SrPt₃Si₂ [P6/mmm, hexagonal], in the SrPt₃Ga₂ lattice
functional: HSEsol+SOC
lowest optical phonon at the zone centre (negative if imaginary): -82.64 cm⁻¹

Si3GeS4Se4 [P1]
functional: PBEsol+D3(BJ)
remark: doubtful: it includes the strain energy of another functional's geometry
formation energy: -0.48 eV/atom

WC-type ZrS, (101̄0) in-plane biaxial strain of -2%
functional: DFT-LDA
computed band gap: 0.00 eV
measured: unstrained ZrS (NaCl type, Fm-3m): band gap = 0 eV (a metal, no gap)

Nb₄TaW [P2/m, monoclinic]
functional: GGA-PBEsol
volume: 17.1 Å³/atom

LiLaScCd [F4̄3m, cubic]
functional: r2SCAN meta-GGA
formation energy: -0.10 eV/atom

ordered Cd₀.₅Zn₀.₅S₀.₇₅Te₀.₂₅ [P3m1, trigonal]
functional: GGA-PBEsol
remark: doubtful
lattice thermal conductivity along the c axis at 300 K: 1.030 W/(m K)

ordered Mg₀.₄Cd₀.₄Hg₀.₂Te [R3m, rhombohedral], P = 1.5 GPa
functional: HSE06 hybrid DFT
lowest optical phonon at the zone centre (negative if imaginary): 18.92 cm⁻¹

Mn₂Fe₃ [Fmmm, orthorhombic], P = 12 GPa
functional: HSE12s
remark: doubtful: it relaxed to a cell whose proportions differ from the given one's by over 8%
density of states within about 0.2 eV of the Fermi level: 0.401 states/eV per atom
spin polarisation near the Fermi level: -42.42 %
largest spin moment on one atom: 4.214 μB

RhCo₂Al₃ [P4/mmm, tetragonal]
functional: HSE06 hybrid DFT
density of states within about 0.4 eV of the Fermi level: 0.241 states/eV per atom
spin polarisation near the Fermi level: 15.58 %
largest spin moment on one atom: 0.850 μB

Mo, +1.5% [001] uniaxial strain
functional: r2SCAN meta-GGA
density of states within about 0.2 eV of the Fermi level: 0.574 states/eV per atom
mean Fermi velocity: 8.186 10⁵ m/s
Drude plasma energy (mean over directions): 8.595 eV
Drude plasma energy (in the basal plane): 8.607 eV
Drude plasma energy (along c): 8.573 eV
resistivity times mean free path, ρλ (mean over directions): 6.279 10⁻¹⁶ Ω m²
measured: Mo (Im-3m): product of resistivity and mean free path = 7.7 10⁻¹⁶ Ω m² (film, 295 K, by Fuchs' model, Fuchs-Sondheimer fit of resistivity against thickness); unstrained Mo (Im-3m): plasma energy = 5.78 eV (from infrared Drude fit, optical), plasma energy = 7.2 eV (295 K, Drude fit), plasma energy = 7.5 eV

MgCN2 [R-3m], -3% uniaxial strain along [11-20], other dimensions held
functional: MS1
energy relative to the unstrained cell: 5.807 meV/atom
uniaxial stress, positive in tension: -5.079 GPa

TiW₂Ga [P4/mmm, tetragonal]
functional: GGA-PBEsol
lowest optical phonon at the zone centre (negative if imaginary): 148.5 cm⁻¹